Experiment gives Mg0.5Zn0.5O (alloy) a band gap of 4.5 eV (film, metastable solid solution). When ordered Mg₀.₅Zn₀.₅O (R3̄m, #166) is calculated with PBE0@PBE, the theoretical bandgap energy is 5.18 eV. When InAlPAs (Pmm2, #25) (-1.5% biaxial strain in the (001) plane) is calculated with DFT-PBEsol, the theoretical direct gap E_g,dir is 1.028 eV. When NaCl-type tin monoarsenide (at 4.5 GPa) is calculated with DFT-r2SCAN, the electronic DOS in a window of about ±0.2 eV centered on the Fermi energy is 0.293 states/eV per atom, the Fermi velocity averaged over the Fermi surface is 15.59 10⁵ m/s, the directionally averaged bare plasma frequency is 9.114 eV and the orientationally averaged ρλ figure of merit is 9.275 10⁻¹⁶ Ω m². In experiments on KI (Fm-3m), the longitudinal speed of sound is 2.536 km/s (rock salt, single crystal, 295 K, Hill average of single-crystal constants, ultrasonic pulse), the transverse speed of sound is 1.371 km/s (NaCl structure, polycrystal, derived from elastic constants and density, VRH average) and the Debye temperature is 125.4 K (NaCl structure, from elastic constants). When KI (potassium iodide) (Fm3̄m, #225) is calculated with DFT-PBEsol, the aggregate compressional wave velocity V_P is 2.521 km/s, the speed of sound (shear waves, polycrystal) is 1.381 km/s and the θ_D from the mean sound velocity is 130.7 K. We ran PET-OMat-S (machine-learned potential) on half-Heusler ZrNiGe (F4̄3m, #216) and found that its aggregate compressional wave velocity V_P is 5.767 km/s, its speed of sound (shear waves, polycrystal) is 3.252 km/s and its θ_D from the mean sound velocity is 419.4 K. When YAlN₂ (P3m1, #156) is calculated with DFT (LDA), the softest optical mode frequency at q = 0 (negative if unstable) is 170.9 cm^-1, the average ε_∞ is 6.229, the directionally averaged long-wavelength refractive index is 2.496 and the optical birefringence (extraordinary minus ordinary) is -0.143. We ran DFT-PBEsol on vacancy-ordered double perovskite Rb2ZrCl6 (Fm-3m) (on the lattice of Rb2TiCl6) (remark: doubtful) and found that its hole effective mass (harmonic mean over directions) is 1.393 m_0. When NbWCo6 (P-6m2) is calculated with MACE-MPA-0 (machine-learned potential), the K_0 is 249 GPa. We ran DFT-PBEsol on KYS₂ (R3̄m, #166) (at 2 GPa) and found that its Voigt–Reuss–Hill shear modulus is 33.40 GPa, its Young's modulus (Voigt–Reuss–Hill average) is 83.67 GPa, its elastic constant C11 is 108.5 GPa, its elastic constant C12 is 31.54 GPa and its elastic constant C13 is 34.88 GPa. Experiment gives SnTe (Fm-3m) a shear modulus of 20.8 GPa (isotropic average of measured elastic constants) and a Young's modulus of 51.2 GPa (ultrasonic pulse echo). When SnTe (tin monotelluride) (R3m, #160) is calculated with PET-OMAD-S (machine-learned potential), the Voigt–Reuss–Hill shear modulus is 21.66 GPa, the Young's modulus (Voigt–Reuss–Hill average) is 55.72 GPa, the elastic constant C11 is 72.59 GPa, the elastic constant C12 is 20.44 GPa, the elastic constant C13 is 37.24 GPa and the elastic constant C33 is 55.61 GPa. When Li2CGe (P63/mmc) is calculated with DFT-PBEsol, the K_0 is 50 GPa. Measurements on Pt (Fm-3m) find a C44 of 76.5 GPa (fcc), a Poisson's ratio of 0.39, a longitudinal speed of sound of 4.08 km/s (ultrasonic), a transverse speed of sound of 1690 m/s, or 1.69 km/s (fcc) and a Debye temperature of 225 K (fcc, 298 K). We ran DFT-PBEsol on Pt (platinum) and found that its elastic constant C44 is 80.51 GPa, its polycrystalline Poisson's ratio ν (Hill average) is 0.391, its aggregate compressional wave velocity V_P is 4.200 km/s, its speed of sound (shear waves, polycrystal) is 1.774 km/s and its θ_D from the mean sound velocity is 242.1 K. Experiment gives BN (wurtzite, P63mc) at ambient pressure a bulk modulus of 400 GPa (300 K). When w-boron nitride (at 5 GPa) is calculated with DFT-PBEsol, the K_0 is 404 GPa. When cubic boron antimonide is calculated with PET-OMAD-S (machine-learned potential), the volume is 17.8 Å³/atom. When InI (indium monoiodide) (Cmcm, #63) (at 1 GPa) is calculated with GLLB-SC, the electron effective mass m* is 0.20 m_0. We ran MACE-MPA-0 (machine-learned potential) on cristobalite-type boron arsenate (+1% biaxial strain in the (001) plane) and found that its strain-induced change in total energy is 0.472 meV per atom and its mean biaxial stress (tension positive) is 0.610 GPa.